Simulation summary

When ordered Ge0.5Si0.5C (space group P3m1) ((0001)-plane biaxial strain: +2%, cell clamped out of plane) is calculated with GFN1-xTB (tight binding), the energy relative to the unstrained cell is 13.22 meV/atom and the mean in-plane stress, positive in tension is 8.604 GPa. We ran PBE0 on La2NAs (space group P3m1) and found that its calculated band gap is 2.20 eV. We ran GGA-PBEsol on Fe2BiAsO6 (space group R3) and found that its calculated band gap is 0.00 eV. We ran GGA-PBE on ordered Cd0.625Zn0.375Se (space group Cm) and found that its density is 5.278 g/cm³, its mean distance to the nearest neighbour is 2.560 Å, its lattice constant a is 27.95 Å, its lattice constant b is 4.247 Å, its lattice constant c is 7.399 Å and its β of the conventional cell is 95.28 °. We ran LDA on MoSSe (space group P-6m2) ([1-100] axis strained by -2.4%, remaining dimensions unchanged) and found that its lowest optical phonon at the zone centre (negative if imaginary) is 33.97 cm⁻¹. When IrCu2Al6 (space group P2/m) is calculated with WC, the density of states within about 0.2 eV of the Fermi level is 0.335 states/eV per atom. When NbPI (space group P-6m2) (pressure: 2 GPa) is calculated with rSCAN, the density of states within about 0.2 eV of the Fermi level is 0.489 states/eV per atom. We ran GGA-PBE on rokühnite (H4FeO2Cl2) and found that its lattice constant a is 8.173 Å, its lattice constant b is 8.411 Å, its lattice constant c is 3.732 Å, its density is 2.201 g/cm³, its mean distance to the nearest neighbour is 1.372 Å and its β of the conventional cell is 106.8 °. As measured, H4FeO2Cl2 (C2/m) has a = 7.352, b = 8.561, c = 3.637 Å (298 K, X-ray powder diffraction, on the paper's own axes) and a density of 2.35 g/cm³. When ordered Cd0.5Zn0.5S (space group P3m1) (under uniaxial strain of +1.5% in the [1-100] direction) is calculated with HSE06@PBE, the calculated smallest direct gap is 2.233 eV. We ran GGA-PBEsol on Pb2BiTaO6 (space group Amm2) (+0.5% biaxial strain in the (001) plane) and found that its longest distance from Ta to its first shell of neighbours is 1.921 Å and its strain normal to the (001) plane is -0.869 %. We ran r²SCAN on CoPt3Si4 (space group Pm) (+1% biaxial strain parallel to (001)) and found that its density of states within about 0.2 eV of the Fermi level is 0.255 states/eV per atom, its energy relative to the unstrained cell is 2.979 meV/atom and its mean in-plane stress, positive in tension is 3.319 GPa. When Mn3CoCu2Al6 (space group P4/mmm) is calculated with SevenNet-0 (machine-learned potential), the elastic constant C44 is 89.56 GPa. We ran GFN1-xTB (tight binding) on ordered In0.5Ga0.5N (space group P3m1) (under +3.6% shear between [0001] and [1-100]) (remark: without LO-TO splitting) and found that its highest zone-center phonon frequency is 465 cm⁻¹. When PtCoNi2Si4 (space group Pm) (under uniaxial strain of +1.6% in the [010] direction) is calculated with GGA-PBEsol, the volume is 12.5 Å³ per atom. We ran r²SCAN on Ca4PBiO (space group I4mm) and found that its bulk modulus is 53 GPa. We ran LDA on CoBi2GeO6 (space group R3) (-1.5% biaxial strain in the (0001) plane) and found that its net magnetic moment is 0.30 μB per atom. We ran PBE0@PBE on ordered Cd0.5Mg0.5O (space group P3m1) and found that its calculated band gap is 2.85 eV. We ran PBE0@PBE on a two-dimensional (2D) nanosheet of ordered Hf0.5Zr0.5S2 and found that its calculated band gap is 2.82 eV. When wurtzite aluminum phosphide is calculated with RPBE+D3, the shear modulus (Hill average) is 45.98 GPa, the Young's modulus (Hill average) is 117.1 GPa, the elastic constant C11 is 153.1 GPa, the elastic constant C12 is 59.38 GPa and the elastic constant C13 is 42.36 GPa. We ran WC+SOC on simple cubic antimony (pressure: 2 GPa) and found that its density of states within about 0.2 eV of the Fermi level is 0.464 states/eV per atom and its mean Fermi velocity is 15.74 10⁵ m/s. When Ti2CN (space group Pmm2) (-1.2% biaxial strain parallel to (100)) is calculated with PW91, the calculated band gap is 0.00 eV. When TaWAl10 (space group P312) is calculated with r²SCAN, the volume is 15.5 Å³ per atom. We ran HSE06@PBE on SnTe2O6 (space group Pa-3) and found that its calculated smallest direct gap is 5.325 eV. We ran GGA-PBEsol on W2MoSi6 (space group C222) (-1.2% biaxial strain in the (100) plane) and found that its volume is 13.0 Å³ per atom. When As2FeAlO6 (space group Pmm2) is calculated with r²SCAN+rVV10, the net magnetic moment is 0.50 μB per atom. We ran RPBE on face-centered cubic cobalt and found that its density of states within about 0.2 eV of the Fermi level is 1.171 states/eV per atom, its mean Fermi velocity is 3.743 10⁵ m/s, its spin polarisation near the Fermi level is -73.63 % and its largest spin moment on one atom is 1.706 μB. Measurements on Co (cubic close-packed (fcc), nanocrystalline, Fm-3m) find an ordered moment of 1.8 μB (film, 21.6 nm, for Co, 300 K, SQUID magnetometry). When iron monoantimonide (FeSb) (space group P63/mmc) is calculated with GGA-PBE, the Drude plasma energy (along c) is 4.068 eV, the resistivity times mean free path, ρλ (mean over directions) is 10.21 10⁻¹⁶ Ω m², the resistivity times mean free path, ρλ (in the basal plane) is 9.388 10⁻¹⁶ Ω m² and the resistivity times mean free path, ρλ (along c) is 12.39 10⁻¹⁶ Ω m². When K3Cl2Br (space group P-6m2) (P-6m2 order with 25% unlike pairs) is calculated with GGA-PBE, the calculated band gap is 4.37 eV. When MnCoSn2O6 (space group R3) (-1.2% biaxial strain in the (0001) plane) is calculated with rigid-ion Morse (force field), the energy relative to the unstrained cell is 2.969 meV/atom and the mean in-plane stress, positive in tension is -3.444 GPa. We ran r²SCAN on a two-dimensional (2D) nanosheet of lead(II) oxide (PbO) (-2.4% in-plane uniaxial strain perpendicular to the shortest lattice vector) and found that its mean electron effective mass is 0.39 electron masses. When AlB4N5 (space group R3m) (+1% biaxial strain parallel to (10-10)) is calculated with GGA-PBEsol, the lattice constant c is 33.22 Å, the density is 3.397 g/cm³, the mean distance to the nearest neighbour is 1.580 Å, the shortest distance from N to its first shell of neighbours is 1.537 Å, the longest distance from N to its first shell of neighbours is 1.639 Å and the strain normal to the (10-10) plane is -0.358 %. When LiPSe2 (space group Cm) is calculated with GGA-PBEsol, the lowest optical phonon at the zone centre (negative if imaginary) is 37.88 cm⁻¹.